DFT results

- ordered BeSn$_{0.5}$Ge$_{0.5}$As$_2$ [#82], -1% (001) biaxial strain: mBEEF mean atomic volume 20.7 Å³/atom
- ordered Mg$_{0.2}$Hg$_{0.4}$Zn$_{0.4}$Se [#119]: vdW-DF3-opt2 mean atomic volume 26.2 Å³/atom
- vacancy-ordered double perovskite rubidium hexabromostannate [#225], +0.75% (001) biaxial strain: DFT (PBEsol) theoretical electronic band gap 1.12 eV
- GeSiC [#44], uniaxial strain ε = +3% along [100]: PET-OMAD-S (machine-learned potential) (remark: without LO-TO splitting) highest-frequency Γ mode without LO–TO splitting 650 cm^-1
- Y2Fe2CSi2 [C2/m], at 1.5 GPa: DFT (PBEsol) (remark: without LO-TO splitting) highest-frequency Γ mode without LO–TO splitting 885 cm^-1
- ZrCo2P2 [P-3m1], +1% uniaxial strain along [11-20]: HSE06 hybrid DFT N(E) within ~0.2 eV of E$_F$ 0.448 states/eV per atom, strain energy E$_s$ 0.853 meV per atom, applied uniaxial stress (σ > 0 for tension) 2.222 GPa
- HfSn$_2$GeO$_8$ [#12]: HSE06 hybrid DFT theoretical electronic band gap 3.81 eV
- Ta$_2$Nb$_2$CN [#164]: PET-MAD-S 1.6 (machine-learned potential) enthalpy of formation -0.82 eV atom⁻¹
- RbMg$_4$PAs$_2$ [#123]: DFT (PBEsol) K$_0$ 29 GPa
- ordered Ca$_2$NCl$_{0.5}$I$_{0.5}$ [#166], -2.4% (11$\bar{2}$0) biaxial strain: HSE06 hybrid DFT theoretical electronic band gap 3.20 eV
- SrZrSeO$_6$ [#149]: DFT (PBEsol) enthalpy of formation -2.17 eV atom⁻¹
- ordered Sc$_2$P$_{0.5}$As$_{0.5}$Bi [#10], 1 GPa: HSE06 hybrid DFT mean atomic volume 22.7 Å³/atom
- yttrium pentaphosphide [#11], uniaxial strain ε = +0.8% along [010]: HSE06 hybrid DFT distance from yttrium to the furthest atom in its first coordination sphere 3.031 Å, average transverse strain -0.189 %
- cristobalite-type BPO4 [I-4]: MS2 theoretical smallest direct gap 8.197 eV
- ordered GaP$_{0.5}$As$_{0.25}$Sb$_{0.25}$ [#156], uniaxial strain ε = +1% along [1$\bar{1}$00]: GFN1-xTB (tight binding) mean atomic volume 24.4 Å³/atom
- Hf$_3$SSe$_3$Te$_2$ [#156]: rVV10 mean atomic volume 27.1 Å³/atom
- HfSnS$_4$ [#156], under uniaxial strain of +4.5% in the [1$\bar{1}$00] direction, other dimensions fixed: SCAN0 theoretical electronic band gap 2.81 eV
- Hf$_3$NbCN$_3$ [#221]: r²SCAN+SOC mean atomic volume 11.6 Å³/atom
- Sb$_2$OSe$_2$ [#12]: MACE-MPA-0+D3(BJ) (machine-learned potential) lowest zone-center optical phonon frequency (negative if imaginary) 41.17 cm^-1
- RbAu3Se2 [P-3m1]: mBEEF enthalpy of formation -0.57 eV atom⁻¹
- Ga3Al2P2Sb3 [R3m], +1% biaxial strain in the (0001) plane, other dimensions held: DFT (PBEsol) theoretical smallest direct gap 0.158 eV
- MgZn$_2$S$_2$Te [#156]: r2SCAN meta-GGA mean atomic volume 23.5 Å³/atom
- Mg$_3$InGaO$_6$ [#160]: r2SCAN meta-GGA (remark: doubtful) orientationally averaged effective hole mass (harmonic average) 2.227 m₀
- chalcostibite CuSbS2 [Pnma]: r²SCAN+D3(BJ) mean atomic volume 20.4 Å³/atom; vs measured: volume 20.70 Å³/atom (diffraction)